[PBE0@PBE] MoWS₂Se₂ (Cm): calculated band gap = 1.9 eV [measured: MoWS2Se2 (alloy, P63/mmc): optical gap = 1.74 eV (nanostructure, UV-Vis absorbance)]
[SevenNet-l3i5 (machine-learned potential)] VCrO₄ (Cmmm), under uniaxial strain of -3% in the [001] direction, other dimensions fixed: energy relative to the unstrained cell = 10.87 meV/atom, uniaxial stress, positive in tension = -11.88 GPa